Computed values

At the DFT-r2SCAN level, NaMg31Ge16 (#217) shows a net magnetic moment μ of 0.00 μB/atom. At the DFT-r2SCAN level, Sr6Ca7 (#166) shows a net magnetic moment μ of 0.02 μB/atom. At the vdW-DF-cx level, Gd2C (#166) shows a net magnetic moment μ of 5.09 μB/atom. Measurements on it find a saturation moment per atom of 5.2 μB (anti-CdCl2-type layered rhombohedral, single crystal, 2 K, vibrating sample magnetometry). According to r2SCAN+rVV10, Sc6Sb5Se (#12) has a net magnetic moment μ of 0.00 μB/atom. According to r2SCAN+rVV10, PrAuTe2 (Pbcm) (remark: 4f moments left out) has a net magnetic moment μ of 0.00 μB/atom. According to DFT-r2SCAN, FePd5As (P4/mmm) has a net magnetic moment μ of 0.00 μB/atom. According to DFT-r2SCAN, Ti2Zn5Ge (#55) has a net magnetic moment μ of 0.00 μB/atom. At the DFT-r2SCAN level, Bi3InO7 (#20) shows a net magnetic moment μ of 0.00 μB/atom. At the r2SCANh level, CaMg8Cd7O16 (#2) shows a net magnetic moment μ of 0.00 μB/atom. According to DFT-HSE06, TiNb2O7 (#8) has a net magnetic moment μ of 0.00 μB/atom. At the HSE06+D3 level, Pb7HgTi12O32 (Cm) shows a net magnetic moment μ of 0.00 μB/atom. At the PBE0 level, CeZr15O32 (#1) shows a net magnetic moment μ of 0.00 μB/atom. At the r2SCAN+rVV10 level, cristobalite-type BAsO4 shows a net magnetic moment μ of 0.00 μB/atom. At the DFT-r2SCAN level, CdGeO3 ilmenite shows a net magnetic moment μ of 0.00 μB/atom. According to DFT-HSE06, MnTaNbO6 (#18) has a net magnetic moment μ of 0.00 μB/atom. At the DFT-r2SCAN level, CaRhAs2 (#62) shows a net magnetic moment μ of 0.00 μB/atom.